[HSE06 hybrid DFT] Sr₂PbGe₃Sb₃As [Cm, no. 8]: calculated electronic band gap = 0.33 eV
[PBEsol+DMFT] PdGe [P213], at 15 GPa: calculated electronic band gap = 0.00 eV
[PET-MAD-S 1.6 (machine-learned potential)] CaScLiS₃ [C2/m, no. 12]: GH = 39.08 GPa, Young's modulus E in the Hill approximation = 97.30 GPa, Hill-averaged Poisson ratio = 0.245, longitudinal sound velocity vl (polycrystalline) = 6.582 km/s, transverse elastic wave velocity in the polycrystal = 3.826 km/s, θD from the mean sound velocity = 469.5 K
[DFT (PBEsol)] YNbSi [P4/nmm, no. 129]: near-Fermi-level density of states (DOS, window half-width ≈ 0.2 eV) = 1.029 states/eV per atom, elastic modulus C11 = 123.2 GPa, elastic modulus C12 = 139.3 GPa, elastic modulus C13 = 68.73 GPa, elastic modulus C33 = 191.4 GPa, elastic modulus C44 = 65.46 GPa
[WC] Zn2Ni3In [R-3m]: near-Fermi-level density of states (DOS, window half-width ≈ 0.2 eV) = 0.912 states/eV per atom
[r2SCAN0] α-Zn2V2O7 [C2/c], -1.5% uniaxial strain along [001]: volume = 12.9 Å^3/atom; vs expt.: unstrained Zn2V2O7 (C2/m): volume = 12.71 Å³/atom (diffraction)
[HISS+SOC] MgZr₃N [Pm3̄m, no. 221], at the lattice parameters of MgTi₃N: near-Fermi-level density of states (DOS, window half-width ≈ 0.2 eV) = 0.246 states/eV per atom
[Tersoff (force field)] zincblende Si₀.₅Ge₀.₅, sheared by +3.6% between the [001] and [110] axes: strain energy = 5.982 meV per atom, shear stress τ = 2.497 GPa